Calculated properties

Compound, Space group, System, lab value, Functional, Compression modulus [GPa]
lithium platinum carbide (Li2PtC2), P-3m1, -, -, SevenNet-0 (machine-learned potential), 62
lead germanide (PbGe3), P-6m2, -, -, PET-OMat-S (machine-learned potential), 45
Co, Fm-3m, -, bulk modulus 187 GPa (fcc), PET-OMat-S (machine-learned potential), 169
CsCl-type LiPb, -, -, -, r²SCAN+D3(BJ), 39
barium calcium hafnium oxide (BaCaHf2O6), P4/mmm, -, -, GGA-PBEsol, 175
B2 AgMg, Pm-3m, on the lattice of AgCd, "unstrained AgMg (beta', Pm-3m): bulk modulus 66.2 GPa (single crystal, 250 K, from single-crystal elastic constants)", GGA-PBE, 52
Fe-Co-Pt-Ni compound FeCoPtNi, Pmmm, -, -, MACE-MPA-0 (machine-learned potential), 206
bcc Fe, -, -, bulk modulus 160 GPa (bcc), MEAM (force field), 173
scandium aluminum indium nitride (Sc3Al2InN6), P1, P1-type ordering, -, PET-OMAD-S (machine-learned potential), 176
NbSi5C5Sn, Pm, -, -, SevenNet-l3i5 (machine-learned potential), 112
wurtzite CdTe, P6_3mc, -, CdTe (F-43m): bulk modulus 42.4 GPa, GGA-PBE, 36
Hf3AlC, Pm-3m, -, -, SevenNet-0 (machine-learned potential), 130
ZnGeN2, R3m, -, -, PBE+D3(BJ), 150
nickel zinc germanide (NiZnGe2), P-3m1, -, -, GGA-PBEsol, 101
Hf2TiCN2, I4mm, -, -, MACE-MPA-0 (machine-learned potential), 281
Ca2FeVO6, P4/mmm, -, -, SevenNet-0 (machine-learned potential), 146
Y4PTe3, Pm-3m, -, -, optB88-vdW, 70
indium gallium antimonide (In2GaSb3), P3m1, -, -, r²SCAN, 46
Al5C3As, P6_3mc, -, -, PET-MAD-S 1.6 (machine-learned potential), 124
simple cubic Ge, Pm-3m, -, Ge (Fd-3m): bulk modulus 77.2 GPa, r²SCAN, 79
Ti-Co-Hg compound TiCo2Hg, Fm-3m, -, -, GGA-PBE, 171
LiPd7, Fm-3m, -, -, GFN1-xTB (tight binding), 126
SrCaCu2S4, P4/mmm, -, -, SevenNet-l3i5 (machine-learned potential), 63
tungsten vanadium silicide (WVSi2), Pmc2_1, -, -, SevenNet-0 (machine-learned potential), 194